Simulation summary

According to r2SCAN+rVV10, a (0001)-oriented HgMoTe2 surface (P-6m2, #187) has a surface energy γ of 0.23 J m-2. At the r2SCAN level, UAl3 (I4/mmm, #139) shows a transport spin polarisation Pt (negative for minority spin) of 0.00 %, an ωp,min over all directions of 2.68 eV, a max. eigenvalue of the ωp tensor of 4.32 eV, a ρλ of 18.1 10⁻¹⁶ Ω m², a best-axis resistivity scaling figure of merit ρ0 × λ of 12.5 10⁻¹⁶ Ω m² and a resistivity times electron mean free path along the axis where the product is largest of 23.5 10⁻¹⁶ Ω m². According to r2SCAN+U, a (100)-oriented Cu3Sn2Ta2O12 surface (Pn-3, #201) has an IP of 5.91 eV. According to r2SCAN+rVV10, B5AsP4 (I-4) has a calculated Eg (direct) of 2.36 eV. According to HSE06, Ag2PbAl2Sn3S8 (P2_1, #4) has a calculated VBM–CBM gap of 2.41 eV. At the r2SCAN level, a (321)-oriented Sc4CuAu3 surface (Im-3m, #229) shows a surface energy γ of 1.37 J m-2. According to HSEsol, Ba2LuBO2N2 (C2/m, #12) has a magnetic moment per atom of 0.00 μ_B/atom. According to r2SCAN, a (021)-oriented KNiIn4 surface (Cmcm, #63) (no spin) (remark: perhaps lowered by a distortion) has a surface energy γ of 0.53 J m-2. When Ni2SiO4 (Fd-3m) is measured, the volume is 9.30 Å³/atom (296 K, diffraction). According to r2SCAN+U+rVV10, Ni2SiO4 spinel has an atomic volume of 9.3 Å³/atom. According to r2SCAN+rVV10, CuInSiSe4 (I-4, #82) has a bulk elastic modulus of 42 GPa. At the HSE06 level, Tb4As2Se3 (Cm, #8) (remark: 4f levels left out) shows a calculated Eg (direct) of 1.38 eV and a calculated Eg^SOC of 0.60 eV. According to r2SCAN, Mn2Co2GeSi (P4mm, #99) has a modulus of rigidity of 60 GPa and a Young's modulus E of 155 GPa. At the r2SCANh level, Mg3AsN (Imma, #74) shows a magnetic moment per atom of 0.00 μ_B/atom. Measurements on VO (Fm-3m) find a formation enthalpy of -100 kcal/mol (298 K). According to r2SCAN+U, VO (Cmcm, #63) has a heat of formation of -2.11 eV per atom. According to r2SCAN, a (130)-oriented HgZn4S5 surface (I-4, #82) has a surface energy γ of 0.61 J m-2. According to HSE06, InVO4 (I4_1/amd, #141) has a calculated VBM–CBM gap of 4.16 eV. In experiments on YCu3S3 (trigonal, P-3), the density is 4.7 g/cm³ (pycnometric). At the r2SCAN level, YCu3S3 (R-3) shows a calculated density of 5.10 g/cm³, a formation energy ΔEcp relative to the most competing phases of -3 meV atom⁻¹ and a cohesive energy (E_coh) of 4.54 eV per atom. At the r2SCAN level, MnFe3Co4 (R-3m, #166) shows a bulk elastic modulus of 203 GPa. At the r2SCAN+rVV10 level, Na4Si3B3O12I (P-43n, #218) shows a magnetic moment per atom of 0.00 μ_B/atom. At the HSEsol level, MgCdS2 (P-4m2) shows a calculated VBM–CBM gap of 3.09 eV. According to r2SCAN+rVV10, MgInTe2 (R-3m, #166) has an atomic volume of 35.8 Å³/atom. At the r2SCAN level, Ta2MnCo5B2 (P4/mbm, #127) shows a magnetic moment per atom of 0.80 μ_B/atom. Experiment gives CdTe (F-43m) a shear modulus of 14 GPa (polycrystal, 298 K) and a Young's modulus of 36.5 GPa. At the r2SCAN level, zinc-blende CdTe (F-43m) shows a modulus of rigidity of 14 GPa and a Young's modulus E of 38 GPa. At the learned potential, on a structure that it relaxed and DFT didn't level, the (001) surface of NiZnSi (P4/nmm) shows a machine-learning force field (MLFF) adsorption energy ΔE_ads of H at a geometry relaxed only with the MLFF of -0.50 eV, a CO adsorption energy from a machine learning potential (structure relaxed with that potential, not DFT) of -0.45 eV and a MLIP adsorption energy of H relative to that of CO (MLIP-relaxed structure, no DFT relaxation) of -0.06 eV. According to r2SCAN, ScReC2 (R3m, #160) has a calculated density of 9.74 g/cm³, a formation energy ΔEcp relative to the most competing phases of 60 meV atom⁻¹, a cohesive energy (E_coh) of 7.09 eV per atom and a D(EF) of 0.05 per eV per atom. According to r2SCAN, NaNb24C12O8 (P-3m1) has a bulk elastic modulus of 104 GPa. At the r2SCAN level, ZrGa2Ge (Amm2, #38) shows an atomic volume of 17.7 Å³/atom. At the r2SCAN+U level, Ba3CoO5 (I4/mcm) shows a magnetic moment per atom of 0.00 μ_B/atom. At the r2SCAN level, K2Ba3O4 (R-3m, #166) shows a bulk elastic modulus of 41 GPa. According to r2SCAN, Lu2AgO3(OH) (P21/m) has a calculated Eg (direct) of 3.14 eV. At the r2SCAN+rVV10 level, Cs2As6Te (P1, #1) shows a bulk elastic modulus of 10 GPa. At the PBEsol level, a (121)-oriented Ti4CuAu3 surface (Pmm2, #25) shows a surface energy γ of 1.79 J m-2.